First-principles data

With PBE, we obtain for Mn2IrFe in Fm-3m a unit-cell parameter a of 5.884 Å, a theoretical density of 11.67 g/cc, a nearest-neighbor distance averaged over all atoms of 2.548 Å, a minimum distance from Mn to its nearest neighbors of 2.548 Å and a longest Mn–neighbour distance in the first coordination sphere of 2.548 Å.

With MACE-MPA-0 (machine-learned potential), we obtain for ordered PdNiGe0.5Si1.5 in Pm a bulk elastic modulus of 149 GPa.

Calculations on Sn4Se5Te3 in Pm with LDA (remark: doubtful: it includes the strain energy of another functional's geometry) yield a ΔEf of -0.16 eV per atom.

With r2SCAN, we obtain for Mg3LaMn4O12 in Im-3 a maximum local spin moment of 3.150 μ_B.

With PBE, we obtain for Cu2Rh in I4/mmm a ΔEf of 0.07 eV per atom.

With PBEsol, we obtain for Ta (elemental tantalum) in Im-3m a density of states N(E) averaged over approximately EF ± 0.2 eV of 1.305 states/eV per atom and an average band velocity magnitude at EF of 6.117 10⁵ m/s.

With r2SCAN, we obtain for ordered InP0.5As0.5 in P3m1 a calculated VBM–CBM gap of 0.32 eV.

Calculations on V2Se8I in I422 (on the lattice of Ta2Se8I) with PBE yield a nearest-neighbor distance averaged over all atoms of 2.488 Å and an average nearest-neighbor distance at the 8-coordinate V site of 2.593 Å.

With WC, we obtain for zinc-blende AlAs in F-43m a direction-averaged hole mass mh (harmonic mean) of 0.230 m0.

With PBE+U, we obtain for Cr3FeO7 in R-3 a ΔEf of -1.94 eV per atom.

With PBEsol, we obtain for Ni4Pd8PtCo3 in R3m a net magnetization of 0.68 Bohr magnetons per atom.

Calculations on CsPbI3 in Pnma with HSE06@PBE yield a calculated VBM–CBM gap of 3.03 eV.

Calculations on W3CrC2N2 in Fmm2 (+2.4% biaxial strain in the (001) plane) with PBEsol (remark: doubtful) yield an energy difference ΔE with respect to the unstrained lattice of 30.38 meV per atom.

With PBE, we obtain for SbNbH8 in Cmmm (remark: doubtful: it includes the strain energy of another functional's geometry) a ΔEf of 0.37 eV per atom.

Calculations on YSc4GaN6 in Cm (+1% biaxial strain in the (100) plane) with PET-OMat-S (machine-learned potential) yield a cell volume per atom of 12.1 Å³/atom.

Experimentally, unstrained InAs (F-43m) has a volume of 27.79 Å³/atom (diffraction). Calculations on NaCl-type indium monoarsenide (-0.8% biaxial strain in the (111) plane) with GFN1-xTB (tight binding) yield a cell volume per atom of 19.5 Å³/atom.